Computed values

[r2SCAN] L12 TiRh₃, Cu incorporated on the Rh sublattice, 1 in every 24 substituted: substitution energy E_sub = 0.50 eV
[PET-OMat-S (machine-learned potential)] VMoC [P3m1], neutral vacant Mo site, 27-site supercell, all Δμ = 0 relative to the elemental phases: defect formation enthalpy ΔHf = 3.47 eV
[rVV10] cubic perovskite strontium metasilicate, Sn incorporated on the Si sublattice, 1 in every 8 substituted: theoretical maximum gap around the Fermi energy = 2.426 eV, theoretical electronic gap between occupied and empty levels = 2.426 eV
[SCAN] ferric phosphate [C222₁] (remark: not the ground state): maximum local spin moment = 4.110 μ_B; vs lab value: FePO4 (Pnma): ordered moment = 4.15 μB (for Fe, at 2 K, by neutron diffraction, on a powder)